First-principles data

Zr₃Ca₂O₈ [No. 12] was studied in DFT-r2SCAN, where its cell volume per atom equals 14.4 Å³ per atom. Within r2SCAN+rVV10, ZnV₅C₂ [No. 71] is found to have a density of states N(E) averaged over approximately EF ± 0.2 eV of 0.466 states/eV per atom. Within GFN1-xTB (tight binding), VTi₂ZrC₄ [No. 12] ((001) plane strained biaxially by -3.6%) is found to have a cell volume per atom of 9.4 Å³ per atom. Within B1WC, ZrS₃ [No. 63] (under 4.5 GPa) is found to have a theoretical bandgap energy of 1.61 eV. Experimentally, ZrS3 (monoclinic, P21/m) at ambient pressure has an optical gap of 2.17 eV (single crystal, optical transmission). Within PET-OMAD-S (machine-learned potential), Al₃In₅N₄As₄ [No. 160] is found to have an E_f of -0.09 eV atom⁻¹. Within DFT-r2SCAN, Fe₅ZrSc₄ [No. 123] (under 2 GPa) (remark: doubtful: the cell's symmetry or starting geometry may have kept it from a lower structure) is found to have a cell volume per atom of 16.5 Å³ per atom. ScPrSb [No. 139] was studied in DFT-r2SCAN, where its net magnetization equals 1.34 μ_B/atom. Ag₄Mg₂Eu [No. 139] was studied in DFT-HSE06, where its density of states N(E) averaged over approximately EF ± 0.2 eV equals 0.226 states/eV per atom, its spin polarization ratio near the Fermi energy equals 8.41 % and its maximum site-projected spin moment equals 6.717 μ_B. C₃H₈ClNO₄ [No. 14] (under 2 GPa) was studied in r2SCAN+D3(BJ), where its CBM effective mass equals 1.31 m_e. Within DFT-PBEsol, MoTiSi₂C₄ [No. 156] (remark: without LO-TO splitting) is found to have a highest Γ-point phonon frequency of 758 cm^-1. Within rMS-RPBEl, Mg₃Tm [No. 221] (remark: doubtful: the run may have ended in a false, metastable or unconverged electronic or spin state) is found to have an E_f of 0.07 eV atom⁻¹. GaAl₅Ni₆ [No. 65] was studied in r2SCAN+rVV10, where its E_f equals -0.62 eV atom⁻¹. Within WC+SOC, ScP [Fm-3m] (on the lattice of GaP) is found to have a density of states N(E) averaged over approximately EF ± 0.2 eV of 0.134 states/eV per atom. Within DFT (LDA), MoVS3Se [Pm] (on the lattice of HfVS3Se) is found to have a density of states N(E) averaged over approximately EF ± 0.2 eV of 0.696 states/eV per atom. Within rVV10, C₆H₂B₂Cl₂O₄ [No. 2] (remark: without LO-TO splitting) is found to have a highest Γ-point phonon frequency of 3165 cm^-1. Nb4WB6 [Cmmm] was studied in MS0, where its density of states N(E) averaged over approximately EF ± 0.4 eV equals 0.312 states/eV per atom. Within MACE-MPA-0 (machine-learned potential), La2Co2PbGe3Si2 [Ima2] is found to have a Voigt–Reuss–Hill shear modulus of 41.53 GPa, a Hill Young's modulus EH of 107.9 GPa, a maximum phonon frequency at Γ (simulation cell) of 325.1 cm^-1, a configurational energy (C2 ordering taken as zero) of -11.62 meV atom⁻¹, a ν (Hill average) of 0.299 and a polycrystalline longitudinal sound velocity of 4.410 km/s. Within r2SCAN+SOC, BiLu₅Te₄ [No. 71] (in the Lu₅BiSe₄ lattice) is found to have a theoretical bandgap energy of 0.00 eV. Within rigid-ion Morse (force field), rutile-type ZrO₂ [No. 136] is found to have a cell volume per atom of 12.8 Å³ per atom. As measured, ZrO2 (P21/c) has a volume of 11.88 Å³/atom (diffraction). cristobalite-type GeO₂ [No. 92] was studied in DFT-PBEsol, where its bulk modulus K equals 18 GPa. Experimentally, GeO2 (tetragonal, P42/mnm) has a bulk modulus of 259 GPa. Within r2SCAN+D3(BJ), wurtzite HgS is found to have a crystallographic density Dx of 7.491 g/cc, an average distance from each atom to its closest neighbor of 2.556 Å, a length of lattice vector a of 4.178 Å, a lattice parameter c of 6.822 Å and a closest interatomic contact involving mercury of 2.556 Å. As measured, HgS (cinnabar, P3121) has a density of 8.1 g/cm³. Within TM, AlNiPdTi [No. 187] is found to have an E_f of -0.54 eV atom⁻¹. TlIF₆ [No. 166] was studied in SevenNet-l3i5 (machine-learned potential), where its cell volume per atom equals 19.3 Å³ per atom. Within rev-vdW-DF2, As₄S₃ [No. 166] (remark: doubtful: it relaxed to a cell whose proportions differ from the given one's by over 8%) is found to have an E_f of -0.14 eV atom⁻¹. Within DFT-r2SCAN, Fe₃Pt₄Co [No. 139] (remark: not the ground state; doubtful: the cells may be in different spin or electronic states, so their differences needn't come from the stated change) is found to have a density of states N(E) averaged over approximately EF ± 0.4 eV of 0.588 states/eV per atom and a spin polarization ratio near the Fermi energy of -35.10 %. Sn2Cd2S3Te [P4mm] was studied in MACE-MPA-0 (machine-learned potential) (remark: without LO-TO splitting), where its highest Γ-point phonon frequency equals 274 cm^-1. Within GAM, NpH₃ [No. 164] ((0001) in-plane biaxial strain of +3.6%, no out-of-plane cell relaxation) is found to have a net magnetization of 0.00 μ_B/atom. Within MACE-MPA-0 (machine-learned potential), Ru₅ZrSi₄ [No. 123] is found to have a Voigt–Reuss–Hill shear modulus of 92.23 GPa, a Hill Young's modulus EH of 247.1 GPa, a single-crystal elastic constant C11 of 468.1 GPa, a single-crystal elastic constant C12 of 139.1 GPa, a single-crystal elastic constant C13 of 165.9 GPa and a single-crystal elastic constant C33 of 430.1 GPa. Within PBEsol+DMFT, CuCoMnV [No. 47] is found to have a theoretical bandgap energy of 0.00 eV. Sn₄Pd [No. 68] ((001) plane strained biaxially by +1%) was studied in DFT-PBEsol, where its cell volume per atom equals 23.7 Å³ per atom. Experimentally, unstrained Sn4Pd (Ccce) has a volume of 23.55 Å³/atom (diffraction). δ-Al₃Pd₂ (sheared by +2.25% between the [0001] and [11-20] axes) was studied in MACE-MPA-0 (machine-learned potential), where its ΔE vs. the undeformed cell equals 1.522 meV atom⁻¹ and its τ_shear equals 1.337 GPa. BeAs2 [C2/c] was studied in DFT-HSE06, where its CBM effective mass equals 0.38 m_e.